Calculated properties

tetragonal SrCaPI in P4/mmm
functional: PET-MAD-S 1.6 (machine-learned potential)
ΔE_f: -1.43 eV/atom

PbZnTe2 in R3m
functional: PET-OMat-S (machine-learned potential)
ΔE_f: -0.32 eV/atom

orthorhombic Tl₆SiGeF₁₄ in Cmmm, under 1.5 GPa
functional: r2SCAN
longest Si–neighbour distance in the first coordination sphere: 1.697 Å
volume change: -3.619 %

rhombohedral Sn₆SiC₃ in R3m
functional: vdW-DF2
ΔE_f: 0.48 eV/atom

trigonal Cd₈S₇Se in P3m1
functional: HSE06@PBE
calculated min. direct gap: 1.728 eV

tetragonal titanium gallium aluminum antimonide TiGaAl₂Sb₄ in P4̄m2
functional: PBE
net spin moment: 0.12 Bohr magnetons per atom

tetragonal barium strontium hafnium oxide BaSrHf₂O₆ in P4/mmm, +1% isotropic strain within the (100) plane
functional: GLLB-SC
remark: doubtful
m_h* (harmonic average over directions): 1.636 m0

tetragonal W-Mo-Ag-Al compound WMoAgAl₅ in P4/mmm, +3.6% isotropic strain within the (100) plane
functional: optB88-vdW
electronic DOS in a window of about ±0.2 eV centered on the Fermi energy: 0.249 states/eV per atom
energy difference ΔE with respect to the unstrained lattice: 23.50 meV per atom
average in-plane stress (σ_xx + σ_yy)/2 (tensile > 0): 6.203 GPa

monoclinic Ir-Co compound IrCo in Pm, -3% isotropic strain within the (010) plane
functional: PBE
mean atomic volume: 12.4 Å³/atom

cubic lithium hydride LiH in Fm3̄m, uniaxial strain ∥ [111]: +1.6%
functional: PBEsol
calculated energy band gap: 2.74 eV

NiCu2Zn in P4/mmm, at 6 GPa
functional: PET-OMAD-S (machine-learned potential)
mean atomic volume: 11.0 Å³/atom
experiment: NiCu2Zn (P4/mmm) at ambient pressure: volume = 12.01 Å³/atom (diffraction)

trigonal Sn₄Ge₉Si₃ in P3m1, uniaxial strain ∥ [0001]: +1.5%
functional: PET-OMAD-S (machine-learned potential)
mean atomic volume: 25.2 Å³/atom

TaW6Mo in R-3m
functional: PET-OMat-S (machine-learned potential)
ΔE_f: -0.06 eV/atom

monoclinic lithium niobium oxide LiNbO₃ in C2/m
functional: LDA
relative energy vs. the R3̄c polymorph: 44.52 meV per atom

rhombohedral gallium phosphide GaP in R3̄m
functional: r2SCAN
lowest ω_opt(Γ) (< 0 if imaginary): 77.00 cm-1
⟨ε_∞⟩: 10.97
zero-frequency electronic refractive index (directional average): 3.313
experiment: GaP (zincblende, F-43m): electronic permittivity = 9.07 (300 K), refractive index = 3.32 (at 299792 nm, at 1 THz)

hexagonal Li-Ca-Ga compound LiCaGa in P6̄m2
functional: WC
remark: without LO-TO splitting
top zone-centre optical mode: 357 cm-1

tetragonal zinc lead oxide ZnPb₃O₄ in P4mm, uniaxial strain ∥ [100]: +1%
functional: revPBE+D3(BJ)
calculated min. direct gap: 1.750 eV

GaAlAsSb in P3m1, -1% biaxial strain in the (0001) plane
functional: LDA
electron effective mass: 0.12 m0

NaCl-type LaN
functional: PBE
mean atomic volume: 18.7 Å³/atom
experiment: volume = 18.62 Å³/atom (diffraction)

tetragonal Ba₂MgCl₄I₂ in I4/mmm
functional: MACE-MPA-0 (machine-learned potential)
lowest ω_opt(Γ) (< 0 if imaginary): -52.07 cm-1

monoclinic manganese bromide MnBr₂ in C2/m, under 3 GPa
functional: r2SCAN
net spin moment: 0.00 Bohr magnetons per atom

monoclinic aluminum zirconium tantalum carbide AlZrTaC₃ in C2/c
functional: SevenNet-0 (machine-learned potential)
ΔE_f: -0.43 eV/atom

rhombohedral Al₅P₂As₃ in R3m
functional: PBEsol
electron effective mass: 0.31 m0

monoclinic YAlTaNbO₈ in P2, uniaxial strain ∥ [010]: +1%
functional: PBE0@PBE
calculated min. direct gap: 6.219 eV

tungsten molybdenum sulfide WMoS₄, two-dimensional crystal, isotropic in-plane strain of +2%
functional: PBE
lowest ω_opt(Γ) (< 0 if imaginary): 136.0 cm-1

CuAu-ordered Ga2PAs in P-4m2
functional: PBEsol
elastic constant C33: 121.1 GPa
elastic constant C44: 60.64 GPa
Voigt-Reuss-Hill Poisson ratio ν_VRH: 0.242
empirical-model Hv: 7.246 GPa
v_L (polycrystal): 5.431 km s⁻¹
polycrystalline transverse sound velocity: 3.170 km s⁻¹

full-Heusler NbFe2Al in Fm-3m, +1.5% biaxial strain in the (001) plane
functional: PBEsol
energy difference ΔE with respect to the unstrained lattice: 7.399 meV per atom
average in-plane stress (σ_xx + σ_yy)/2 (tensile > 0): 6.572 GPa

rock-salt GeC in Fm3̄m, +1.5% isotropic strain within the (001) plane
functional: r2SCAN
mean atomic volume: 10.4 Å³/atom

orthorhombic Al₂B₂N₃P in Pmm2
functional: rev-vdW-DF2
electronic DOS in a window of about ±0.2 eV centered on the Fermi energy: 0.168 states/eV per atom

monoclinic RbH₂PO₃Te in Cm
functional: MACE-MPA-0 (machine-learned potential)
ΔE_f: -1.50 eV/atom

tetragonal Tb-Fe-Al compound TbFe₄Al₈ in I4/mmm
functional: PBE
ΔE_f: -0.43 eV/atom

gamma′-Ni3Al in Pm-3m, at 4 GPa
functional: PBEsol
lattice parameter a: 3.497 Å
calculated density: 7.886 g cm⁻³
average nearest-neighbour interatomic distance: 2.473 Å
min. Ni–1NN distance: 2.473 Å
longest Ni–neighbour distance in the first coordination sphere: 2.473 Å
volume change: -1.877 %
experiment: Ni3Al (Pm-3m) at ambient pressure: a = 3.57 Å (property table); Ni3Al (Pm-3m) at ambient pressure: density = 7.5 g/cm³